How well do first-principles methods describe Gd2Be2GeO7 (P-421m)?

Volume
- calculated, r²SCAN: 11.2 Å³/atom
- expt.: 11.29 Å³/atom (diffraction)

Curie-Weiss temperature
- calculated, r²SCAN: -4.8 K
- expt.: -3.05 K (from a fit between 20 and 300 K, by magnetic susceptibility, on a powder)